Calculated properties

Within r2SCAN, SrCuO2 (space group Cmcm) (at 7.5 GPa) is found to have a calculated band gap of 0.00 eV. As measured, SrCuO2 (Cmcm) has an optical gap of 1.42 eV (roughly, for light polarised along the Cu–O chains, at 300 K, by optical absorption and photoreflectance, on a single crystal).
Within LDA, La2Rh (space group R-3m, No. 166) (remark: doubtful: it includes the strain energy of another functional's geometry) is found to have a formation enthalpy of -0.45 eV atom⁻¹.
Within r2SCAN+rVV10, Sc6Al2CN (space group Fm-3m) (+2.4% uniaxial strain along [111]) is found to have a calculated band gap of 0.00 eV.
Within BLYP, Pd2In3 (space group P-3m1, No. 164) (+1.2% uniaxial deformation along [0001]) (remark: doubtful) is found to have an energy difference ΔE with respect to the unstrained lattice of 0.706 meV per atom.
Cd5S3Te2 (space group I-4m2, No. 119) was studied in r2SCAN, where its formation enthalpy equals -0.69 eV atom⁻¹.
Within r2SCAN, Ga3Al4P7 (space group R3m, No. 160) is found to have a frequency of the lowest Γ-point optical mode (negative values denote imaginary frequencies) of 49.59 cm-1, an average lattice thermal conductivity at 300 K of 45.27 W/(m·K), a phonon thermal conductivity perpendicular to the c-axis at 300 K of 54.10 W/(m·K), a c-axis component of the lattice thermal conductivity tensor at 300 K of 27.60 W/(m·K) and an isotopically pure lattice thermal conductivity κ_pure at 300 K, averaged over x, y and z of 46.33 W/(m·K).
Pb6CdS7 (space group I4/mmm) was studied in PBEsol, where its elastic stiffness c13 equals 17.00 GPa, its elastic stiffness c33 equals 132.0 GPa, its elastic stiffness c44 equals 13.72 GPa, its isotropic Poisson ratio (VRH) equals 0.289, its longitudinal acoustic velocity (polycrystalline average) equals 3.529 km s⁻¹ and its aggregate shear-wave velocity VS equals 1.923 km s⁻¹.
Within HSEsol, CaReF6 (space group R-3) (-2% biaxial strain in the (11-20) plane) is found to have a frequency of the lowest Γ-point optical mode (negative values denote imaginary frequencies) of 46.98 cm-1.
Within r2SCAN+SOC, PtPd2Ga (space group P4/mmm, No. 123) is found to have a volume per atom of 14.7 A^3/atom.
Within r2SCAN, CdIn2GeSb4 (space group I-42m, No. 121) is found to have a Hill-averaged shear modulus GH of 22.50 GPa, a modulus of elasticity (Hill average) of 57.82 GPa, an elastic stiffness c11 of 65.76 GPa, an elastic stiffness c12 of 34.03 GPa, an elastic stiffness c13 of 35.11 GPa and an elastic stiffness c33 of 63.15 GPa.
MnCN2 (space group R-3m) was studied in HSE06, where its volume per atom equals 11.7 A^3/atom.
Ba2VO4 (space group I4/mmm, No. 139) (biaxially strained by +3% in the (100) plane, cell otherwise fixed) was studied in HSE06, where its largest on-site spin moment equals 0.849 μ_B, its energy difference ΔE with respect to the unstrained lattice equals 16.47 meV per atom and its average in-plane stress (σxx + σyy)/2 (tensile > 0) equals 5.200 GPa.